Calculated properties

Task: estimate the rev-vdW-DF2 result for SnReTe₄ in P3m1, no. 156.
Answer: average volume per atom 28 Å³/atom

Q: What does PBEsol give for LiAc₄HgGe₂ in R3̄m, no. 166 (uniaxial strain ∥ [0001]: +1%)?
A: The average volume per atom is 30 Å³/atom.

Q: What does vdW-DF2 give for CoNiAs₂ in P3̄m1, no. 164?
A: The average volume per atom is 16 Å³/atom.

Q: What does SevenNet-l3i5 (machine-learned potential) give for L12 Pd₃Fe in Pm3̄m, no. 221?
A: The average volume per atom is 15 Å³/atom.

Task: estimate the rev-vdW-DF2 result for PtSiCSn in R3m, no. 160 (16 GPa).
Answer: average volume per atom 14 Å³/atom

Task: estimate the SevenNet-0 (machine-learned potential) result for Ni₂CoPd in P6̄m2, no. 187.
Answer: average volume per atom 12 Å³/atom

Q: What does PBE+D3(BJ) give for In₂SbBi in P4mm, no. 99?
A: The average volume per atom is 29 Å³/atom.

Task: estimate the CHGNet 0.3.0 (machine-learned potential) result for Rb2PtS2 in Immm (-3.6% uniaxial strain along [100]).
Answer: average volume per atom 27 Å³/atom
Experimentally, unstrained Rb2PtS2 (Immm) has a volume of 26.33 Å³/atom (diffraction).

Task: estimate the PBE+D3 result for In₄B₄As₃Sb₅ in Pmm2, no. 25.
Answer: average volume per atom 24 Å³/atom

Q: What does SevenNet-0+D3(BJ) (machine-learned potential) give for HfTi₃O₈ in P4̄m2, no. 115 ((100) in-plane biaxial strain of -1%)?
A: The average volume per atom is 12 Å³/atom.

Q: What does PBE give for Rb₃NaLi₄S₄ in P4̄3m, no. 215?
A: The average volume per atom is 27 Å³/atom.

Task: estimate the PBEsol result for HfSi₂N₄ in Pm, no. 6.
Answer: average volume per atom 12 Å³/atom